Computed values

At the HSE06 level, ZrSn2O6 (P-31m, no. 162) (cell parameters taken from ZrGe2O6) shows a calculated lowest direct band-gap energy E_dir of 6.874 eV.
At the HSE06 level, HgInAlTe4 (I-4) shows a calculated lowest direct band-gap energy E_dir of 1.519 eV.
At the rVV10 level, W2MoS6 (Cm) (+2.4% biaxial strain in the (001) plane, other dimensions held) shows a calculated lowest direct band-gap energy E_dir of 1.289 eV.
According to LC-ωPBE, ordered In0.4Sc0.6N (C2/m, no. 12) (cell parameters taken from Y2Sc3N5) has a calculated lowest direct band-gap energy E_dir of 7.297 eV.
At the AM05+U level, Mg3Zn2S3Se2 (R3m) (-2.25% uniaxial strain along [1-100], other dimensions held) shows a calculated lowest direct band-gap energy E_dir of 2.264 eV.
At the HSE06 level, Y2S3 (yttrium sulfide) (C2/c, no. 15) shows a calculated lowest direct band-gap energy E_dir of 2.769 eV. In the lab, Y2S3 (monoclinic, P21/m) shows a band gap of 2.58 eV.
According to HISS, Cd4Zn3S5Te2 (R3m, no. 160) has a calculated lowest direct band-gap energy E_dir of 0.850 eV.
At the HSE06 level, TiSi3C4 (P-4m2, no. 115) (at a pressure of 4 GPa) shows a calculated lowest direct band-gap energy E_dir of 2.235 eV.
According to LDA, AlGa3P4 (P3m1) has a calculated lowest direct band-gap energy E_dir of 1.330 eV.
At the HSEsol level, Ag2ZnSnTe4 (I-4) (+0.75% biaxial strain in the (001) plane) shows a calculated lowest direct band-gap energy E_dir of 0.856 eV, a strain energy E_s of 0.527 meV per atom and a mean in-plane stress σ_∥ (positive = tensile) of 0.360 GPa.
At the M05 level, 1T-HfS2 (P-3m1) (+1.2% uniaxial strain along [1-100]) shows a calculated lowest direct band-gap energy E_dir of 3.733 eV.
According to M06-SX, Sr2BN2H (R-3m, no. 166) (cell parameters taken from Ba2BN2H) has a calculated lowest direct band-gap energy E_dir of 3.859 eV.
According to HSE06, HgAs2S4 (C2/m) has a calculated lowest direct band-gap energy E_dir of 2.244 eV.
According to PBEsol, orthorhombic cadmium stannate ((100) in-plane biaxial strain of +2.4%) has a calculated lowest direct band-gap energy E_dir of 0.426 eV.
According to HSE06, Ba2H3Br (P-3m1) (+4.5% shear strain between [11-20] and [1-100]) has a calculated lowest direct band-gap energy E_dir of 3.373 eV.
According to BEEF-vdW, BaSr2Zn3O6 (C2, no. 5) (at a pressure of 4.5 GPa) has a calculated lowest direct band-gap energy E_dir of 2.453 eV.
At the DD-PBE0+SOC level, HgZn3S2Se2 (Pm) shows a calculated lowest direct band-gap energy E_dir of 1.750 eV.
At the HSE06 level, MgPb3SnS5 (R3m, no. 160) shows a calculated lowest direct band-gap energy E_dir of 0.771 eV.
At the HSE06 level, Sc2C (I41/amd) (remark: doubtful) shows a calculated lowest direct band-gap energy E_dir of 0.767 eV.
According to LDA, MgZn5Te6 (P3m1, no. 156) ((10-10) in-plane biaxial strain of -0.8%) has a calculated lowest direct band-gap energy E_dir of 1.065 eV.
According to r2SCANh, Cd2Zn3O5 (R3m) has a calculated lowest direct band-gap energy E_dir of 0.931 eV. When Cd0.4Zn0.6O (alloy, wurtzite, P63mc) is measured, the optical gap is 2.95 eV (direct, electrodeposited polycrystalline film, optical transmission).
According to PBEsol, Pb2CdSe3 (P-3m1, no. 164) has a calculated lowest direct band-gap energy E_dir of 0.414 eV.
At the rMGGAC level, Mg3BN3 (magnesium boron nitride) (P4/mmm, no. 123) ((001) in-plane biaxial strain of -1%) shows a calculated lowest direct band-gap energy E_dir of 1.133 eV.
According to LDA, LiCuGa2Se4 (I-4, no. 82) (uniaxially strained by +1.5% along [110], zero transverse strain) has a calculated lowest direct band-gap energy E_dir of 0.788 eV.
According to HSE06, YGaAl2N4 (Pmm2, no. 25) (cell parameters taken from ScGaAl2N4) has a calculated lowest direct band-gap energy E_dir of 3.719 eV.
According to BEEF-vdW, anatase TiO2 (I41/amd) has a calculated lowest direct band-gap energy E_dir of 2.393 eV. When it is measured, the smallest direct gap is 3.5 eV (anatase).
According to HSE12s, hexagonal germanium dioxide has a calculated lowest direct band-gap energy E_dir of 5.962 eV. In the lab, it shows a band gap of 6.6 eV (hexagonal, quartz type).
At the HSE06 level, FrK3Br4 (Cmmm, no. 65) (cell parameters taken from FrRb3Br4) shows a calculated lowest direct band-gap energy E_dir of 4.995 eV.
According to HISS+SOC, In8P4As3Sb (P3m1) (remark: doubtful: the gap is so narrow that the bands may be crossed or inverted) has a calculated lowest direct band-gap energy E_dir of 0.143 eV.
According to BEEF-vdW, Sr3Al2As3P (C2, no. 5) (+1.2% uniaxial strain parallel to [100]) has a calculated lowest direct band-gap energy E_dir of 1.356 eV.
At the MGGAC level, HfZrGe2O8 (I-4m2) (-3% biaxial strain in the (100) plane) shows a calculated lowest direct band-gap energy E_dir of 5.943 eV.
At the HSE06 level, BaSi2 (P4332) (+0.5% uniaxial strain along [001]) shows a calculated lowest direct band-gap energy E_dir of 0.367 eV, a strain energy E_s of 0.144 meV per atom and a uniaxial stress σ (positive in tension) of 0.365 GPa. Experimentally, BaSi2 (Pnma) has a smallest direct gap of 1.39 eV (film, 500 nm, 295 K, direct absorption edge from photocurrent spectrum).